Calculated properties

Calculations on CoWP (Pnma, orthorhombic) with PBE yield a unit-cell parameter a of 5.789 Å, a b of 3.754 Å, a lattice constant c of 6.743 Å, a theoretical density of 12.41 g/cc, a mean nearest-neighbor separation of 2.252 Å and a shortest W–neighbor distance in the first coordination shell of 2.383 Å.

With PBEsol+D3(BJ), we obtain for Al3P2As (P3m1, trigonal) a K0 of 86 GPa.

In experiments on BAs (zincblende, F-43m), the band gap is 1.82 eV. With r2SCAN, we obtain for wurtzite boron monoarsenide (P63mc, hexagonal) a computed band-gap energy of 1.32 eV.

Calculations on GaAl2 (P-3m1) with LDA yield a D(E) averaged from about 0.2 eV below to about 0.2 eV above EF of 0.386 states/eV per atom and an average Fermi velocity of 13.62 10⁵ m/s.

Calculations on K3MoF6 (potassium hexafluoromolybdate(III)) (Fm-3m, cubic) with LAK yield a maximum site-projected spin moment of 2.576 Bohr magnetons.

With PBE, we obtain for InAlO3 (Pm-3m, cubic) a V/N of 10.2 Å³/atom.

Calculations on CoPd2Sb (P-3m1, trigonal) with PBE yield a net spin moment of 0.00 μB/atom.

With r2SCAN, we obtain for SiGe5N8 (Pm, monoclinic) ((001)-plane biaxial strain: +1.5%, cell clamped out of plane) a mean nearest-neighbor separation of 1.821 Å, a shortest N–neighbor distance in the first coordination shell of 1.745 Å and a longest N–neighbour distance in the first coordination sphere of 1.887 Å.

With PBEsol, we obtain for HfMo2Cr (P2/m, monoclinic) (+2.25% shear deformation between [010] and [100]) a D(E) averaged from about 0.2 eV below to about 0.2 eV above EF of 0.845 states/eV per atom, an average Fermi velocity of 4.423 10⁵ m/s, an E_strain of 1.954 meV/atom and a shear stress τ of 1.848 GPa.

Experimentally, PbZr0.5Ti0.5O3 (alloy) has a bulk modulus of 76 GPa (ceramic, sample possibly porous). With PBEsol, we obtain for Pb2ZrTiO6 (lead zirconate titanate 50/50) (P4/mmm, tetragonal) a K0 of 179 GPa.

Calculations on ScHfSi (P63/mmc, hexagonal) with PBEsol yield a D(E) averaged from about 0.2 eV below to about 0.2 eV above EF of 1.032 states/eV per atom.

With r2SCAN, we obtain for Pb2HgSn2Te5 (P4mm, tetragonal) a V/N of 31.8 Å³/atom.

Experiment gives InTe (tetragonal TlSe-type, I4/mcm) a band gap of 0.4 eV (77 K, scanning tunnelling spectroscopy). With HSE06+D3(BJ), we obtain for InTe (indium(II) telluride) (C2/m, monoclinic) (remark: doubtful: the step to a band edge, which was taken from another method's bands, may not hold here) a computed band-gap energy of 0.54 eV.

With PBE, we obtain for HfTiO4 (hafnium titanate) (C2/m, monoclinic) a V/N of 13.0 Å³/atom.

With PET-OMAD-S (machine-learned potential), we obtain for NiWMo2 (Cmm2, orthorhombic) (uniaxially strained by +1.6% along [100], zero transverse strain) an E_strain of 4.300 meV/atom and an applied uniaxial stress (σ > 0 for tension) of 5.997 GPa.

With LDA, we obtain for Y2CdS4 (Fd-3m, cubic) (at 1.5 gigapascals) a computed smallest valence-to-conduction band gap at the same k-point of 0.832 eV.